Computed values

compound & symmetry & case & theory & remark & result & experiment \\
\hline
hexagonal LiO & P6$_{3}$/mmc & uniaxial strain ε = +0.5% along [11$\bar{2}$0] & r2SCAN & - & electron effective mass 0.88 mₑ & - \\
MnFePdNi5 & P4/mmm & - & PBE & - & net magnetization 1.23 Bohr magnetons per atom & - \\
Ag2Cu3InSn2 & Pm & - & MACE-MPA-0 (machine-learned potential) & - & lowest ω$_{opt}$(Γ) (< 0 if imaginary) 34.81 1/cm & - \\
scandium indium nitride (Sc$_{3}$InN$_{4}$) & R$\bar{3}$m & P = 20 GPa & PBEsol & - & lattice parameter along the a axis 3.123 Å; lattice parameter c 30.21 Å; D$_{calc}$ 5.968 g/cm^3; average nearest-neighbor distance 2.186 Å; d$_{min}$(Sc–first shell) 2.166 Å; maximum first-shell Sc–neighbour separation r$_{max}$ 2.196 Å & - \\
RuCo intermetallic & P3m1 & -1% biaxial strain parallel to (0001) & MACE-MPA-0 (machine-learned potential) & - & volume per atom 12.4 Å3/atom & - \\
alpha-NiS & P6$_{3}$/mmc & +2% strain along [1$\bar{1}$00], no Poisson relaxation & PBE & - & average DOS within approximately ±0.2 eV of the Fermi level 0.640 states/eV per atom; average v$_{F}$ 3.429 10⁵ m/s & - \\
Ni$_{3}$Al$_{5}$ intermetallic & P4/mmm & -1% biaxial strain parallel to (001) & PBEsol & - & lattice strain Δd/d$_{0}$ of the (001) planes 1.530 % & - \\
orthorhombic V$_{2}$O$_{5}$ & Pmmn & +1% biaxial strain parallel to (100) & PBE & - & volume per atom 13.5 Å3/atom & unstrained V2O5 (Pmmn): volume = 12.91 Å³/atom (diffraction) \\
BaSi2 & P4332 & - & rVV10 & - & volume per atom 26.0 Å3/atom & BaSi2 (P-3m1): volume = 25.20 Å³/atom (diffraction) \\
La2PtO4 & I4/mmm & - & WC & - & volume per atom 14.7 Å3/atom & - \\
tin zirconium titanium oxide (Sn$_{2}$ZrTiO$_{6}$) & P4mm & - & PBE & - & directionally averaged hole effective mass (harmonic mean) 0.456 mₑ & - \\
WMo2ReS8 & - & sheet, +2.4% biaxial strain in its plane & PBE & - & average DOS within approximately ±0.2 eV of the Fermi level 0.294 states/eV per atom; energy relative to the unstrained structure 12.98 meV/atom; mean normal membrane stress (tension positive) 2.966 N/m & - \\
magnesium manganese selenide (MgMnSe$_{2}$) & P$\bar{4}$m2 & P = 0.5 GPa & PBE+U & - & maximum atom-resolved spin moment 4.520 μB & - \\
ScBN$_{2}$ & P$\bar{6}$2m & - & SevenNet-0 (machine-learned potential) & doubtful: it includes the strain energy of another functional's geometry & ΔE$_{f}$ -0.97 eV per atom & - \\
hafnium vanadium selenide (HfVSe$_{4}$) & Pc & +0.75% biaxial strain parallel to (001) & SevenNet-l3i5 (machine-learned potential) & - & energy relative to the unstrained structure 0.701 meV/atom; average in-plane stress (tensile positive) 0.675 GPa & - \\
scandium gallium aluminum nitride (ScGaAl$_{2}$N$_{4}$) & P3m1 & P3m1 site ordering, fraction of unlike pairs = 30% & PBEsol & - & D$_{calc}$ 4.023 g/cm^3; average nearest-neighbor distance 1.929 Å; lattice parameter along the a axis 3.215 Å; lattice parameter c 20.73 Å & - \\
GaAlP2 & Pmc21 & +2.25% shear strain between [010] and [001] & MACE-MPA-0 (machine-learned potential) & - & energy relative to the unstrained structure 1.190 meV/atom; τ 0.809 GPa & - \\
AgIn intermetallic & P3m1 & +2.4% biaxial strain parallel to (0001), zero out-of-plane strain & MACE-MPA-0 (machine-learned potential) & - & energy relative to the unstrained structure 7.367 meV/atom; average in-plane stress (tensile positive) 2.070 GPa & - \\
CdHgSSe & R3m & - & PBEsol & - & lattice parameter along the a axis 4.235 Å; lattice parameter c 20.71 Å; D$_{calc}$ 6.566 g/cm^3; average nearest-neighbor distance 2.560 Å; d$_{min}$(S–first shell) 2.526 Å; maximum first-shell S–neighbour separation r$_{max}$ 2.569 Å & - \\
PbHgSe2 & - & sheet, -1.5% biaxial strain in its plane & HSE03 & doubtful & valence band maximum below the vacuum level 6.04 eV & - \\
YScSi2O7 & C2 & +3% biaxial strain in the (010) plane, other dimensions held & PET-OMAD-S+D3(BJ) (machine-learned potential) & - & energy relative to the unstrained structure 24.14 meV/atom; average in-plane stress (tensile positive) 10.14 GPa & - \\
CdAl2Se4 & Fd-3m & - & PBE & - & calculated minimum direct energy gap 1.306 eV & CdAl2Se4 (I-4): band gap = 3.08 eV (13 K, optical energy gap) \\
Ni$_{3}$PdGeSi$_{3}$ & Pm & - & LDA & - & volume per atom 12.6 Å3/atom & - \\
indium sulfide (InS) & - & two-dimensional crystal & PBE & - & lowest ω$_{opt}$(Γ) (< 0 if imaginary) 42.58 1/cm & - \\